Calculated properties

When Re3Al (Cmcm) is calculated with r2SCAN meta-GGA, the a-axis lattice constant is 2.819 angstrom, the cell length b is 10.99 angstrom and the c is 7.574 angstrom. When Li substituting for Mg in MgZnCl4 (P-4m2) (1 in 4) is calculated with r2SCAN+D3(BJ), the a-axis lattice constant is 3.708 angstrom, the c is 10.60 angstrom, the average bond length at the dopant site (4 nearest neighbors) is 2.315 angstrom and the relative change in mean atomic volume is -1.388 %. We ran PBE+D3(BJ) on Janus SnSSe and found that its a-axis lattice constant is 3.749 angstrom, its c is 5.894 angstrom, its density is 5.318 g/cm^3, its nearest-neighbor distance averaged over all atoms is 2.640 angstrom and its mean layer spacing is 5.894 angstrom. We ran DFT (PBEsol) on ordered Ta₀.₂₅Nb₀.₇₅S₂ (Cmmm) and found that its a-axis lattice constant is 8.477 angstrom, its cell length b is 8.487 angstrom, its c is 6.591 angstrom, its density is 5.015 g/cm^3, its nearest-neighbor distance averaged over all atoms is 2.407 angstrom and its separation of the closest pair of atoms is 2.403 angstrom. When HgZn₅S₃Se₃ (P3m1) is calculated with DFT (PBEsol), the a-axis lattice constant is 3.940 angstrom and the c is 19.41 angstrom. When TaNb₂N₃ (P6̄m2) is calculated with DFT-LDA, the a-axis lattice constant is 2.918 angstrom and the c is 8.542 angstrom. When CuTiGe (Cmcm) is calculated with DFT (PBE), the a-axis lattice constant is 3.772 angstrom, the cell length b is 9.161 angstrom, the c is 5.148 angstrom, the density is 6.871 g/cm^3, the nearest-neighbor distance averaged over all atoms is 2.520 angstrom and the separation of the closest pair of atoms is 2.488 angstrom. When ordered Hf₀.₅Zr₀.₅O₂ (Pmmn) is calculated with r2SCAN meta-GGA, the a-axis lattice constant is 3.582 angstrom, the cell length b is 3.582 angstrom, the c is 10.40 angstrom, the density is 8.307 g/cm^3, the nearest-neighbor distance averaged over all atoms is 2.064 angstrom and the separation of the closest pair of atoms is 2.057 angstrom. We ran DFT (PBE) on CuPt (P4/mmm) and found that its a-axis lattice constant is 2.758 angstrom and its c is 10.92 angstrom. We ran rev-vdW-DF2 on MnFeSe2 (P-4m2) and found that its a-axis lattice constant is 3.541 angstrom, its c is 5.774 angstrom, its density is 6.162 g/cm^3, its nearest-neighbor distance averaged over all atoms is 2.376 angstrom and its mean layer spacing is 5.774 angstrom. We ran r2SCAN meta-GGA on SnSi9 (Cm) and found that its a-axis lattice constant is 6.801 angstrom, its cell length b is 3.926 angstrom and its c is 16.24 angstrom. We ran DFT (PBEsol) on CaV2O6 (C2/m) and found that its a-axis lattice constant is 10.33 angstrom, its cell length b is 3.621 angstrom and its c is 7.171 angstrom. Measurements on CaV2O6 (C2/m) find a = 10.063, b = 3.674, c = 7.04 Å (powder, synchrotron X-ray diffraction, on the paper's own axes). When substitutional mercury on the aluminum site (11-fold site) in Cu₂Al₃ (P3̄m1) ((0001)-oriented, in-plane biaxial strain of +1.6%, 1 of 27 sites doped) is calculated with DFT (PBE), the a-axis lattice constant is 4.209 angstrom, the c is 5.020 angstrom, the average bond length at the dopant site (11 nearest neighbors) is 2.835 angstrom and the relative change in mean atomic volume is 0.360 %. When ordered GaP₀.₅As₀.₅ (Pm) is calculated with r2SCAN meta-GGA, the a-axis lattice constant is 6.807 angstrom, the cell length b is 3.930 angstrom and the c is 9.622 angstrom. We ran DFT (PBEsol) on substitutional bromine on the tellurium site (7-fold site) in Rh₃Te₂ (Cmcm) (25% Br substitution) (remark: doubtful) and found that its a-axis lattice constant is 3.655 angstrom, its cell length b is 12.20 angstrom, its c is 7.800 angstrom and its average bond length at the dopant site (7 nearest neighbors) is 2.637 angstrom. We ran DFT (PBEsol) on 6H-SiC (P6₃mc) and found that its a-axis lattice constant is 3.080 angstrom and its c is 15.12 angstrom. As measured, it has a = 3.08, c = 15.1 Å (6H, 300 K). We ran DFT (PBE) on rock-salt HoS and found that its a-axis lattice constant is 5.577 angstrom, its density is 7.542 g/cm^3, its nearest-neighbor distance averaged over all atoms is 2.789 angstrom and its separation of the closest pair of atoms is 2.789 angstrom. Experimentally, it has a = 5.457 Å (cubic). When As substituting for Sn (site 1 of 2) in GeSi2C2Sn (P3m1) (25% As) is calculated with DFT (PBEsol), the a-axis lattice constant is 3.491 angstrom, the c is 17.36 angstrom, the average bond length at the dopant site (4 nearest neighbors) is 2.046 angstrom and the relative change in mean atomic volume is -1.405 %. When CsCl-type LaZn (Pm-3m) is calculated with DFT (PBE), the a-axis lattice constant is 3.764 angstrom, the density is 6.360 g/cm^3, the nearest-neighbor distance averaged over all atoms is 3.260 angstrom and the mean nearest-neighbour (NN) distance of zinc for a coordination number of 8 is 3.260 angstrom. When it is measured, a = 3.75 Å (B2 (CsCl type)). We ran DFT (PBEsol) on CoFe (Pm3̄m) and found that its a-axis lattice constant is 2.797 angstrom, its density is 8.707 g/cm^3, its nearest-neighbor distance averaged over all atoms is 2.423 angstrom and its separation of the closest pair of atoms is 2.423 angstrom. When it is measured, a = 2.855 Å (CsCl type (B2)) and the density is 8.2 g/cm³ (wairauite). We ran DFT (PBE) on substitutional phosphorus on the germanium site (next to 4 Si) in ordered Sn₀.₂Si₀.₃Ge₀.₅ (Imm2) (10% P substitution) and found that its a-axis lattice constant is 4.173 angstrom, its cell length b is 20.65 angstrom, its c is 5.725 angstrom, its average bond length at the dopant site (4 nearest neighbors) is 2.397 angstrom and its relative change in mean atomic volume is -0.935 %. We ran DFT (PBEsol) on substitutional lead on the cadmium site in TiCd (P4/nmm) (25% Pb substitution) and found that its a-axis lattice constant is 2.933 angstrom, its c is 8.932 angstrom, its average bond length at the dopant site (12 nearest neighbors) is 3.099 angstrom and its relative change in mean atomic volume is 5.667 %. We ran DFT (PBE) on Pb₂AlTaO₆ (P4/mmm) and found that its a-axis lattice constant is 3.986 angstrom and its c is 7.907 angstrom. We ran DFT (PBEsol) on PtNiCu₂ (Cm) and found that its a-axis lattice constant is 8.474 angstrom, its cell length b is 2.648 angstrom, its c is 4.422 angstrom, its density is 13.00 g/cm^3, its nearest-neighbor distance averaged over all atoms is 2.535 angstrom and its β angle of the conventional unit cell is 101.3 °. We ran r2SCAN meta-GGA on CdGeO₃ (R3̄c) and found that its a-axis lattice constant is 5.274 angstrom and its c is 12.92 angstrom. We ran PBE+D3(BJ) on substitutional phosphorus on the tellurium site (next to 3 Pd) in PdPtTe₂ (R3m) (on 1 of 14 sublattice sites) and found that its a-axis lattice constant is 3.961 angstrom, its c is 19.27 angstrom, its average bond length at the dopant site (3 nearest neighbors) is 2.319 angstrom and its relative change in mean atomic volume is -1.777 %. We ran DFT (PBEsol) on AuIn₂Sn₂ (Aea2) and found that its a-axis lattice constant is 6.292 angstrom, its cell length b is 6.558 angstrom and its c is 11.83 angstrom. When In2GaAlSb4 (R3m) is calculated with DFT (PBEsol), the a-axis lattice constant is 4.479 angstrom and the c is 43.87 angstrom. We ran DFT (PBEsol) on substitutional germanium on the gallium site in GaAs (P3m1) (on 1 of 18 sublattice sites) and found that its a-axis lattice constant is 4.033 angstrom, its c is 6.594 angstrom, its average bond length at the dopant site (4 nearest neighbors) is 2.496 angstrom and its relative change in mean atomic volume is 0.969 %. We ran DFT (PBEsol) on TaNbC (P3m1) and found that its a-axis lattice constant is 3.103 angstrom, its c is 4.937 angstrom, its density is 11.54 g/cm^3, its nearest-neighbor distance averaged over all atoms is 2.178 angstrom and its separation of the closest pair of atoms is 2.174 angstrom. We ran PBE+D3(BJ) on VW2NbS8 (P3m1) and found that its a-axis lattice constant is 3.187 angstrom and its c is 23.84 angstrom. When substitutional selenium on the antimony site (site 1 of 6) in ordered In₀.₅Ga₀.₅Sb (C2) (16.7% Se substitution) is calculated with DFT (PBEsol), the a-axis lattice constant is 14.05 angstrom, the cell length b is 6.277 angstrom, the c is 8.957 angstrom, the average bond length at the dopant site (4 nearest neighbors) is 2.680 angstrom and the relative change in mean atomic volume is -0.587 %.